defect chalcopyrite manganese gallium sulfide (biaxially strained by -1.5% in the (001) plane) was studied in r2SCAN+rVV10, where its maximum site-projected spin moment equals 4.312 μB, its strain energy per atom equals 1.618 meV/atom and its mean in-plane stress σ$_∥$ (positive = tensile) equals -0.822 GPa. Rb2TiCl4Br2 (space group I4/mmm) (+1.6% biaxial strain in the (001) plane) was studied in DFT-r2SCAN, where its softest optical mode frequency at q = 0 (negative if unstable) equals 22.83 cm-1. Ba$_4$Au$_2$AsP (space group P2/m) was studied in AM05, where its computed VBM–CBM gap equals 0.63 eV. RuPt (space group Pmmn) was studied in DFT-HSE06, where its computed VBM–CBM gap equals 0.00 eV. Within DFT-PBEsol, ScNiCu (space group Cmcm) is found to have a softest optical mode frequency at q = 0 (negative if unstable) of 111.3 cm-1, a total EPC strength λ of 0.403 and an electronic mean free path at room temperature of 5.377 nm. Within DFT-HSE06, 2-manganese tetraphosphide (biaxially strained by +1% in the (010) plane) (remark: without LO-TO splitting) is found to have a highest optical phonon frequency at Γ of 538 cm-1. CdPb$_2$S$_3$ (space group Immm) (biaxially strained by +1.6% in the (001) plane) was studied in DFT-r2SCAN, where its longest S–neighbour distance in the first coordination sphere equals 3.056 angstrom and its ε$_⊥$ (normal to the (001) plane) equals -1.222 %. Sr$_3$GeO (space group Imma) was studied in DFT-r2SCAN, where its softest optical mode frequency at q = 0 (negative if unstable) equals 11.42 cm-1. Hf$_2$Ru (space group P4/mmm) was studied in SevenNet-l3i5 (machine-learned potential), where its formation energy per atom equals -0.52 eV/atom. Within DFT-r2SCAN, Ni$_2$CuGa$_4$ (space group I4/mmm) is found to have a mean atomic volume of 13.6 Å^3/atom. Co$_2$Zn$_2$Si (space group P-3m1) was studied in DFT-PBEsol, where its softest optical mode frequency at q = 0 (negative if unstable) equals 146.9 cm-1, its e-ph resistivity at room temperature (I ∥ ab) equals 12.33 μΩ cm, its phonon-limited electrical resistivity ρ$_c$ at room temperature equals 24.96 μΩ cm, its total EPC strength λ equals 0.229 and its electronic mean free path at room temperature equals 8.339 nm. Experiment gives RbZn2BO3Br2 (R32) a = 4.982, c = 29.2 Å (single crystal, 293 K, single-crystal X-ray diffraction). RbZn$_2$BO$_3$Br$_2$ (space group R32) was studied in DFT-r2SCAN, where its a-axis length equals 4.985 angstrom, its c equals 29.47 angstrom, its ρ equals 3.415 g/cm^3 and its average nearest-neighbor distance equals 1.956 angstrom. Au$_4$CuGa (space group Cmmm) was studied in DFT-PBEsol, where its softest optical mode frequency at q = 0 (negative if unstable) equals 60.02 cm-1, its total EPC strength λ equals 0.557 and its electronic mean free path at room temperature equals 8.512 nm. CaMnF$_6$ (space group R-3) (biaxially strained by +0.5% in the (0001) plane) was studied in SevenNet-l3i5 (machine-learned potential), where its softest optical mode frequency at q = 0 (negative if unstable) equals 43.24 cm-1. Within DFT-PBEsol, Li$_2$AgAuTiS$_4$ (space group I222) is found to have a formation energy per atom of -0.92 eV/atom. Within DFT-r2SCAN, BaSnSb$_2$O$_8$ (space group P-3m1) is found to have an average electron effective mass of 0.37 mₑ. Within AM05, Zr$_2$NiZn (space group P4/mmm) is found to have a mean atomic volume of 16.8 Å^3/atom. Within DFT-HSE06, InGaAl4P2Sb4 (space group Cm) is found to have a formation energy per atom of -0.35 eV/atom. BeZn$_2$S$_2$Se (space group I-4m2) was studied in PET-OMAD-S+D3(BJ) (machine-learned potential), where its bulk elastic modulus equals 82 GPa. Sc$_2$Zn (space group Cmcm) was studied in DFT-PBEsol (remark: without LO-TO splitting), where its highest optical phonon frequency at Γ equals 273 cm-1. Within GFN1-xTB (tight binding), B3 beryllium telluride (uniaxial [110] strain of -1.5%) is found to have a mean atomic volume of 21.2 Å^3/atom. Within DFT-HSE06, Au3InSnBi (space group R3) is found to have a mean atomic volume of 23.4 Å^3/atom. Within DFT-HSE06, CdPd$_5$As (space group P4/mmm) (remark: without LO-TO splitting) is found to have a highest optical phonon frequency at Γ of 233 cm-1. Within DFT-PBEsol, TlInCl3 (space group R3) (remark: without LO-TO splitting) is found to have a highest optical phonon frequency at Γ of 247 cm-1.